| crystal | space group | case | functional | result | measured |
|---|---|---|---|---|---|
| Be2InSi2N5 | P2_1 | - | r²SCAN | mean atomic volume 9.7 Å^3/atom | - |
| Mn2Co3Ir | P-3m1 | - | r²SCAN | enthalpy of formation -0.19 eV/atom | - |
| VCr2C | Cmcm | (041) surface, no spin | r²SCAN | surface energy σ 3.18 J/m² | - |
| KFe(HAsO4)(H2AsO4)2·H2O | Pc | - | r2SCAN+U+rVV10 | mean atomic volume 11.0 Å^3/atom | - |
| Na4CrOsW2O12 | P-1 | - | r2SCAN+U | largest atom-resolved magnetic moment 2.31 μB; saturation magnetization 0.00 T; FM stabilisation energy against the most favourable competing order -94 meV per magnetic atom | - |
| In2Se3 | R3m | - | r2SCAN+rVV10 | mean atomic volume 27.3 Å^3/atom | volume = 27.25 Å³/atom (diffraction) |
| monoclinic CuO | C2/c | - | r2SCAN+U | spin-spiral stabilization energy relative to the most stable collinear configuration 0.0 meV per magnetic atom; spin-spiral rotation angle per unit length 0 ° per nm; spin-spiral turn angle between the closest neighbors that turn, measured from collinear alignment 0.00 degrees | - |
| Be4AlO4N | R-3m | - | r2SCANh | calculated bandgap energy 6.86 eV | - |